Calculated properties

| compound | space group | theory | result | measured |
|---|---|---|---|---|
| Cu2Sb | P4/nmm | optB88-vdW | lattice constant a 4.042 Å; lattice constant c 6.163 Å | a = 4, c = 6.103 Å (C38 type, tetragonal, X-ray diffraction) |
| ferruccite (NaBF$_{4}$) | - | PBE+D3 | energy of formation -2.97 eV/atom | formation enthalpy = -1845 kJ/mol, or -3.187 eV/atom (298 K, Kubaschewski's thermochemical tables) |